compound  space group  case  method  remark  calculated bandgap [eV]  experiment
Zr₃Bi₂Sb  Cmcm, #63  uniaxial [010] strain of -4.5%, laterally clamped  HSE  -  0.0  -
Pd₃Ag₂Sb  Cmmm, #65  -  HSE  -  0.0  -
CaReF₆  R-3, #148  -  B1WC  -  3.5  -
RhCo₃C  Pm-3m, #221  -  PBEsol+DMFT  -  0.0  -
Ge3SiC4  P-6m2  +2% uniaxial strain along [11-20]  HSE  -  2.2  -
CdMnSi  P4/nmm, #129  -  r²SCAN  not the ground state  0.0  -
Hf₄Zn₂Ga₅  P2/m, #10  -  HSE  -  0.0  -
ordered LiSn₀.₅Ge₀.₅Se₂  I-42m, #121  -  evGW@r2SCAN  -  2.1  -
CaIrO3-type Al2O3  Cmcm  -  HSE  -  6.5  Al2O3 (R-3c): band gap = 9.0 eV
FeCo3Pd  P-1  +1% uniaxial strain along [010]  GGA-PBEsol  -  0.0  -
In6P4AsSb  P3m1  -  rMS-RPBEl  -  0.0  -
Ta2SiSeTe  P3m1  -2% uniaxial strain along [1-100]  rev-vdW-DF2  -  0.0  -
MoW3Te8  Pm  -  BEEF-vdW  -  0.0  -
Fe₂CoNi₈  C2/m, #12  -  r²SCAN  -  0.0  -
NiFe2Se4  C2/m  -0.75% biaxial strain in the (001) plane  GGA-PBEsol  -  0.0  -
Cs₂ZnClI₃  Immm, #71  at the lattice parameters of Cs₂CdClI₃  HSE  -  2.8  -
gamma-MnS  P63mc  at 6 GPa  HSE12s  not the ground state  0.0  -
N-Nb2O5  C2/m  +1% biaxial strain in the (001) plane  HSE  -  3.1  Nb2O5 (phase not stated): band gap = 3.4 eV (n-type)
Pd₆SbTe₂  I4mm, #107  -  HISS  -  0.0  -
Na₂TlBr₃  Immm, #71  -  LDA  -  2.9  -
TlFeCl₆  R-3, #148  UUD spin structure  HSE  -  2.1  -
C₈H₂₈F₆N₂O₄V₂  P-1, #2  under an applied pressure of 0.5 GPa  HSE06+D3(BJ)  -  4.5  -
ordered Hg₀.₅Cd₀.₅Se₀.₅Te₀.₅  P3m1, #156  -  HSE  -  0.2  -
InAl6P7  R3m  +2% uniaxial strain along [11-20]  TPSSh  -  1.5  -